{"formula": "orthorhombic VW3S8", "sg": "Pmm2", "case": "neutral sulfur monovacancy (v_S) (site 4 of 4), periodic cell with 24 atoms", "xc": "r2SCAN meta-GGA", "remark": "doubtful", "density of states within about 0.4 eV of the Fermi level [states/eV per atom]": 0.254}
{"formula": "orthorhombic ordered Ta1.5Nb0.5O5", "sg": "Pmm2", "case": "rhenium incorporated on the tantalum sublattice (Re_Ta) (7-fold site), substituted fraction x = 1/6", "xc": "HSEsol", "remark": "doubtful: the moment doesn't fit the electron count, so bands are partly filled on this k-mesh", "net spin moment of the cell [μB]": 1, "largest spin moment on one atom [μB]": 0.825}
{"formula": "orthorhombic ZnGeN2(100)", "sg": "Pna21", "case": "film 10.9 angstroms in thickness", "experiment": "bulk ZnGeN2 (Pna21): band gap = 3.2 eV", "xc": "HSE06@PBE", "calculated smallest direct gap [eV]": 2.314}
{"formula": "β-Sb2Te3", "case": "tin incorporated on the antimony sublattice (Sn_Sb) (site 2 of 2), substituted fraction x = 1/12", "xc": "r2SCAN+D3(BJ)", "density of states within about 0.4 eV of the Fermi level [states/eV per atom]": 0.549}
{"formula": "monoclinic SnIn(010)", "sg": "C2/m", "case": "film 5.1 angstroms in thickness", "xc": "DFT (PBEsol)", "surface energy [J/m²]": 0.48}
{"formula": "hexagonal CrSr3N3", "sg": "P63/m", "experiment": "a = 7.724, c = 5.249 Å (single crystal, single-crystal X-ray diffraction)", "xc": "DFT (PBE)", "lattice constant a [Å]": 7.819, "lattice constant c [Å]": 5.244, "density [g/cm³]": 4.269, "mean distance to the nearest neighbour [Å]": 2.133, "shortest distance between two atoms [Å]": 1.726}
{"formula": "wurtzite ZnSe", "sg": "P63mc", "case": "neutral selenium monovacancy (V_Se), periodic cell with 36 atoms", "xc": "DFT (PBE)", "mean outward shift of the defect site's first shell of neighbours [Å]": -0.097, "largest shift of a host atom [Å]": 0.793}
{"formula": "tetragonal SnHfTe4", "sg": "I-4", "case": "at a (001) biaxial strain of -1.2%", "xc": "HSE06 hybrid DFT", "calculated widest gap near the Fermi level [eV]": 0.782, "calculated gap between filled and empty levels [eV]": 0.782}
{"formula": "monoclinic GaIn4As2Sb3", "sg": "Cm", "xc": "DFT (PBEsol)", "elastic Debye temperature [K]": 217.7}
{"formula": "spinel Fe2MnO4", "experiment": "volume = 10.96 Å³/atom (diffraction)", "xc": "rigid-ion Morse (force field)", "remark": "not the ground state", "volume [Å³ per atom]": 10.8}
{"formula": "rhombohedral GaBSb2(11-20)", "sg": "R3m", "case": "film 8.0 angstroms in thickness", "xc": "DFT-LDA", "electron affinity [eV]": 4.59}
{"formula": "orthorhombic GaTeCl", "sg": "Pnnm", "xc": "HSE06@PBE", "calculated widest gap near the Fermi level [eV]": 2.887, "calculated gap between filled and empty levels [eV]": 2.887}